With rev-vdW-DF2, we obtain for tetragonal Ca$_{2}$TlTaO$_{6}$ (space group P4/mmm) (remark: doubtful: it includes the strain energy of another functional's geometry) an E$_{form}$ of -2.3 eV atom⁻¹.
With r2SCAN meta-GGA, we obtain for cubic lithium nickel oxide (LiNiO$_{2}$) (space group Fd$\bar{3}$m) (remark: doubtful: it includes the strain energy of another functional's geometry) an E$_{form}$ of -1.6 eV atom⁻¹. Experiment gives LiNiO2 (R-3m) a formation enthalpy of -593.2 kJ/mol (powder, 298 K, high-temperature oxide melt drop solution calorimetry).
With DFT (PBEsol), we obtain for monoclinic Pt$_{3}$NiGe$_{2}$Si$_{2}$ (space group Pm) an E$_{form}$ of -0.6 eV atom⁻¹.
With r²SCAN+rVV10, we obtain for rhombohedral Pb$_{4}$P$_{2}$S$_{5}$Te$_{2}$ (space group R$\bar{3}$m) an E$_{form}$ of -0.3 eV atom⁻¹.
With r2SCAN meta-GGA, we obtain for CsCl-type AlRu an E$_{form}$ of -0.7 eV atom⁻¹. In the lab, AlRu (Pm-3m) shows a formation enthalpy of -120 kJ/mol.
Calculations on a sheet of Mo3SnS8 with PBE+D3(BJ) yield an E$_{form}$ of -0.6 eV atom⁻¹.
With DFT-LDA, we obtain for K2ZnZrO4 (space group F-43m) an E$_{form}$ of -2.2 eV atom⁻¹.
With DFT (PBEsol), we obtain for WMoPdSi3 (space group Amm2) an E$_{form}$ of -0.1 eV atom⁻¹.